[DFT (PBEsol)] rhombohedral Li2 Nb1 Os1 S6 in R-3, at 4 GPa: V/N = 16.2 Å³/atom
[SevenNet-0 (machine-learned potential)] tetragonal Ta in P42/mnm, +0.5% biaxial strain in the (001) plane: V/N = 18.8 Å³/atom [experiment: unstrained Ta (P-421m): volume 18.44 Å³/atom (295 K, diffraction)]
[SevenNet-0 (machine-learned potential)] orthorhombic NiGe in Pnma: V/N = 13.6 Å³/atom [experiment: volume 13.40 Å³/atom (diffraction)]
[DFT (PBE)] rock-salt CaO in Fm-3m: V/N = 14.2 Å³/atom [experiment: volume 13.94 Å³/atom (298 K, diffraction)]
[rigid-ion Morse (force field)] monoclinic Ge1 O8 Si2 Zr1 in C2: V/N = 16.1 Å³/atom
[DFT (PBE)] Sr2ZrRuO6 in Pmna: V/N = 13.3 Å³/atom
[DFT (PBE)] hexagonal Co2 Fe1 Mo1 P2 in P-62m, +1% uniaxial strain along [0001]: V/N = 11.6 Å³/atom
[PBE+D3(BJ)] BiSbSeTe2 in R3m, at 6 GPa: V/N = 27.6 Å³/atom
[r²SCAN+rVV10] SnZnSe2 in P-6m2: V/N = 30.4 Å³/atom
[SevenNet-l3i5 (machine-learned potential)] cubic Cu2 Pd1 Sn1 in Fm-3m: V/N = 15.1 Å³/atom
[DFT (PBEsol)] trigonal Hg1 Mg1 Te3 Zn1 in P3m1, P3m1 order with 50% unlike pairs: V/N = 31.8 Å³/atom
[DFT (PBEsol)] WTiSi2 in Pmc21, -1.5% uniaxial strain along [010]: V/N = 14.1 Å³/atom